Calculations on Mg2V2O7 (P-1) with r²SCAN yield a depth of the electron polaron state below the conduction band minimum of 1.76 eV, an electron self-trapping energy of 0.83 eV and an electron self-trapping energy at a metal or metalloid site of 0.83 eV.

With HSE, we obtain for HfS₃ (P2₁/m) a computed Eg^dir of 2.03 eV. Experimentally, HfS3 (monoclinic ZrSe3-type, P21/m) has a smallest direct gap of 2.3 eV (nanostructure, UV-vis-NIR absorption).

Calculations on the (111) surface of Rh6SnSb (Fm-3m) with RPBE yield an E_ads(H) from RPBE of -0.54 eV, an E_ads(O) from RPBE of 0.94 eV and a ΔE_H* − ΔE_O* (RPBE) of -1.48 eV.

With GGA-PBEsol, we obtain for BaRh₂Si₉ (C2/c) a formation enthalpy of -0.5 eV atom⁻¹.

Calculations on Ba₃Fe₂TiO₈ (Ama2) with r2SCAN+U yield a maximum local moment m_max of 3.74 μ_B, a magnetization of 0.00 T and a lowest energy among non-FM spin configurations, referenced to FM of -24 meV per magnetic atom.

Calculations on BeZnGe2As4 (I-4) with r²SCAN yield a mean atomic volume of 21 Å³/atom.

Calculations on SrCaTiNbO₆ (F4̄3m) with r2SCAN+rVV10 yield a compression modulus of 184 GPa.

Calculations on Na₄WO₅ (P1̄) with r²SCAN yield a computed band-gap energy of 3.9 eV.